First-principles data

[r²SCAN+rVV10] RbSr2BiO5 [Immm, no. 71]: cell volume per atom = 17.0 Å^3/atom
[r²SCAN] CdZnSi2P4 [I-4, no. 82]: cell volume per atom = 20.0 Å^3/atom
[r²SCAN+U+rVV10] MgTiF6 [R-3]: cell volume per atom = 12.3 Å^3/atom
[r²SCAN+U] Ge2VO6 [P42/mnm]: cell volume per atom = 9.5 Å^3/atom
[r²SCAN] TbAgPd6O8 [Pm-3, no. 200]: cell volume per atom = 12.1 Å^3/atom
[r²SCAN+rVV10] MgIn2GeN4 [I-42m]: cell volume per atom = 13.5 Å^3/atom
[HSE] GeTa2O6 [C2/c, no. 15]: cell volume per atom = 12.6 Å^3/atom
[HSE] TaSbO4 [Pnna, no. 52]: cell volume per atom = 13.7 Å^3/atom; vs measured: volume = 13.37 Å³/atom (diffraction)
[r²SCAN] Co2FeSe4 [C2/m, no. 12]: cell volume per atom = 17.4 Å^3/atom
[r²SCAN] Gd3Ir7B2 [R-3m, no. 166]: cell volume per atom = 15.8 Å^3/atom
[r²SCAN] Hf3Co4Si4 [Immm], no spin: cell volume per atom = 13.6 Å^3/atom
[HSE] Ba3Lu4O9 [R3]: cell volume per atom = 16.2 Å^3/atom; vs measured: volume = 16.24 Å³/atom (diffraction)
[r²SCAN+U] K3Ni2O4 [Cmcm]: cell volume per atom = 15.9 Å^3/atom; vs measured: volume = 16.02 Å³/atom (diffraction)
[r²SCAN] Mg2B [P-3m1, no. 164]: cell volume per atom = 15.8 Å^3/atom
[r²SCAN+rVV10] TlLa4Te3 [Pm-3m, no. 221]: cell volume per atom = 34.0 Å^3/atom
[r²SCAN] ScCrTeO6 [P321, no. 150]: cell volume per atom = 11.1 Å^3/atom
[r²SCAN+rVV10] HgZnSe2 [P-4m2]: cell volume per atom = 25.5 Å^3/atom
[r²SCAN] Ti3Se [Cmcm, no. 63]: cell volume per atom = 16.3 Å^3/atom
[r²SCANh] Tl2CeCu2S4 [C2/m]: cell volume per atom = 22.9 Å^3/atom
[HSE] Tl2O3 [R-3c]: cell volume per atom = 14.2 Å^3/atom; vs measured: Tl2O3 (Ia-3): volume = 14.62 Å³/atom (diffraction)
[HSEsol] CsDyCdTe3 [Cmcm, no. 63]: cell volume per atom = 36.6 Å^3/atom
[r²SCANh] TiMoN2 [P63/mmc, no. 194]: cell volume per atom = 9.7 Å^3/atom
[r²SCAN+rVV10] SrRhP [P21/c, no. 14]: cell volume per atom = 21.2 Å^3/atom
[revTPSS] UAlGe2 [P4/mmm, no. 123]: cell volume per atom = 18.0 Å^3/atom